Calculations on cadmium indium sulfide (I-42m) ([001], [100] shear strain component = +4.5%) with PBE0+SOC yield a calculated bandgap energy of 2.96 eV. Experiment gives unstrained CdIn2S4 (Fd-3m) a band gap of 2.35 eV (single crystal, room-temperature optical absorption).
With DD-r2SCANH, we obtain for CaOBr (C2/m) a calculated bandgap energy of 6.32 eV.
Calculations on Ni2GaAl (Fm-3m) with HSE06 hybrid DFT yield a calculated bandgap energy of 0.00 eV.
Calculations on Cu2Ga2Se3S (C2) (external pressure of 1 GPa) with GW (G0W0@HSE06) yield a calculated bandgap energy of 1.59 eV. Experiment gives CuGaS0.5Se1.5 (alloy, I-42d) at ambient pressure a band gap of 1.87 eV (experimental value quoted from Samanta).
Calculations on Cr2Mn (Cmcm) (+0.8% isotropic strain within the (010) plane) with WC yield a calculated bandgap energy of 0.00 eV.
With r2SCAN+SOC, we obtain for NbPt (Amm2) (ε = +1% along [001], all other strain components zero) a calculated bandgap energy of 0.00 eV. As measured, unstrained NbPt (phase not stated) has a band gap of 0 eV (a metal, no gap).
Calculations on Sn2Si3Ge3 (Pm) with GGA-PBEsol yield a calculated bandgap energy of 0.00 eV.
Calculations on selenium monosulfide (P1) (+1.5% isotropic strain within the (010) plane) with HSE06+D3 yield a calculated bandgap energy of 2.63 eV.
Calculations on zinc-blende BP (F-43m) (-2% uniaxial strain along [110]) with GLLB-SC yield a calculated bandgap energy of 1.52 eV. When unstrained BP (F-43m) is measured, the band gap is 2.1 eV.
With HSE03, we obtain for RuIn3 (P4_2/mnm) (-1% isotropic strain within the (110) plane) a calculated bandgap energy of 0.39 eV.
With DD-RSH-CAM, we obtain for Au2Se2BrCl (P1) a calculated bandgap energy of 1.20 eV.
With HISS, we obtain for PdNi2Al (P4/mmm) (uniaxial [001] strain of -1%) a calculated bandgap energy of 0.00 eV.
Calculations on AlNbO4 (I-4m2) (started as Imm2) with HSE06 hybrid DFT yield a calculated bandgap energy of 3.07 eV.
With DFT-LDA, we obtain for CuAl5 (Pmmm) a calculated bandgap energy of 0.00 eV.
Calculations on Sc2RuIn (P4/mmm) (external pressure of 6 GPa) with HSE06 hybrid DFT yield a calculated bandgap energy of 0.00 eV.
With r2SCAN meta-GGA, we obtain for MgCd2Zn3S6 (Pmm2) a calculated bandgap energy of 2.25 eV.